crystal, symmetry, system, method, remark, highest Γ-point phonon frequency [cm⁻¹], measured
zinc telluride, -, -, DFT (PBE), without LO-TO splitting, 167, "highest zone-centre phonon = 177 cm⁻¹ (zinc blende, single crystal, 300 K, off-resonance Raman)"
rock-salt HfC, Fm-3m, -3% uniaxial strain along [001], optB88-vdW, without LO-TO splitting, 531, -
NaLiTa2O6, No. 25, -, MACE-MPA-0 (machine-learned potential), without LO-TO splitting, 876, -
ScAlN2, No. 156, -, DFT (PBE), without LO-TO splitting, 657, -
magnesium germanium nitride, No. 156, -, DFT (PBEsol), without LO-TO splitting, 819, -
boron nitride, -, "atomically thin sheet, uniaxial Δa/a0 = +1.2%, with a the shortest lattice vector", DFT-LDA, without LO-TO splitting, 1375, -
SrCuP, No. 194, -, DFT (PBEsol), without LO-TO splitting, 275, -
BaTiO3, Amm2, "+1.5% biaxial strain in the (001) plane, other dimensions held", DFT (PBE), without LO-TO splitting, 553, unstrained BaTiO3 (Amm2): highest zone-centre phonon = 532 cm⁻¹ (Raman scattering)
Ti2N2O, No. 36, -, DFT (PBE), without LO-TO splitting, 848, -
Hf3ZrO8, Pmm2, -, DFT (PBEsol), without LO-TO splitting, 688, -
Ti4NbN5, I4/m, -, PET-OMat-S (machine-learned potential), without LO-TO splitting, 574, -
LuGaO3, No. 8, -, DFT (PBEsol), without LO-TO splitting, 785, -
AuAgTe4, P2/c, +1.5% uniaxial strain along [010], r2SCAN meta-GGA, without LO-TO splitting, 170, "unstrained AuAgTe4 (P2/c): highest zone-centre phonon = 158 cm⁻¹ (300 K, polarized Raman)"
Al2PSb, No. 156, uniaxial strain ε = -0.5% along [11-20], DFT (PBEsol), without LO-TO splitting, 412, -
rock-salt scandium nitride, No. 225, -, DFT (PBE), without LO-TO splitting, 283, "ScN (Fm-3m): highest zone-centre phonon = 340.7 cm⁻¹ (film, spectroscopic ellipsometry)"
Ga3Al, No. 139, -, DFT-LDA, without LO-TO splitting, 198, -
HfSe2, -, "sheet, +0.8% uniaxial strain in its plane, at right angles to a shortest lattice vector", DFT-LDA, without LO-TO splitting, 226, -
Cs2GeI6, No. 225, uniaxial strain ε = -3.6% along [110], DFT (PBE), without LO-TO splitting, 159, -
WSeTe, -, "atomically thin sheet, uniaxial Δa/a0 = +2.25%, with a the shortest lattice vector", Stillinger-Weber (force field), without LO-TO splitting, 343, -
In6PN5, P31m, -, PET-OMAD-S (machine-learned potential), without LO-TO splitting, 560, -
zirconium diselenide, -, atomically thin sheet, DFT (PBE), without LO-TO splitting, 248, -
AlGaN2, No. 123, uniaxial strain ε = -0.5% along [110], PBE+D3(BJ), without LO-TO splitting, 647, -
LiLaSn2O6, No. 225, -, MACE-MPA-0+D3(BJ) (machine-learned potential), without LO-TO splitting, 847, -
B20 iron monosilicide, -, under biaxial strain of +2% in the (111) plane, DFT (PBE), without LO-TO splitting, 461, "unstrained FeSi (cubic B20, P213): highest zone-centre phonon = 436 cm⁻¹ (Raman scattering)"
MgPbSSe, R3m, -, AM05, without LO-TO splitting, 233, -
CaInAs, No. 156, -, SevenNet-0+D3(BJ) (machine-learned potential), without LO-TO splitting, 179, -
LiCaSb, No. 129, under biaxial strain of +3% in the (001) plane, PET-OMat-S+D3(BJ) (machine-learned potential), without LO-TO splitting, 386, -
Sn2Si4CGe5, No. 8, -, GFN1-xTB (tight binding), without LO-TO splitting, 445, -
SnGe, No. 186, under biaxial strain of +1.2% in the (11-20) plane, GFN1-xTB (tight binding), without LO-TO splitting, 233, -
Li3Hg, Fm-3m, -, DFT (PBEsol), without LO-TO splitting, 361, -
YInN2, No. 166, using the ScInN2 cell parameters, DFT (PBEsol), without LO-TO splitting, 636, -
KNaO, No. 216, -, DFT (PBE), without LO-TO splitting, 236, -